At the HSE06 level, enargite-type copper thiophosphate shows a computed energy band gap of 2.25 eV. According to HSE06, Mg3S2Se [Immm] has a computed energy band gap of 3.24 eV. According to HSE06, BGGS [P1] has a computed energy band gap of 3.55 eV. Experimentally, BaGa2GeS6 (trigonal, R3) has a band gap of 3.23 eV. At the DD-r2SCANH with spin-orbit coupling level, KPZn [P63/mmc] shows a computed energy band gap of 2.02 eV. According to r2SCAN+rVV10, NaNd3Te4 [P63/mmc] (remark: 4f levels left out) has a computed energy band gap of 0.00 eV. At the HSE06 level, RbYAs4O12 [C2/c] shows a computed energy band gap of 5.23 eV. At the HSE06 level, wurtzite-derived Mg2N3P shows a computed energy band gap of 5.09 eV. Experiment gives it a band gap of 5.3 eV (powder, N K-edge X-ray emission and absorption spectroscopy). At the HSE06 level, BeMgS2 [I-42d] shows a computed energy band gap of 4.16 eV. According to HSE06, GePSc2 [I41/amd] has a computed energy band gap of 0.00 eV. At the HSE06 level, CdCu2SSnTe3 [Cm] shows a computed energy band gap of 0.69 eV. According to DD-r2SCANH with spin-orbit coupling, Zn4Se3S [R3m] has a computed energy band gap of 2.83 eV. At the G0W0 with spin-orbit coupling level, ZnIn2Se4 [I-4] shows a computed energy band gap of 2.09 eV. Experiment gives it a band gap of 1.82 eV (defect chalcopyrite, photoelectric).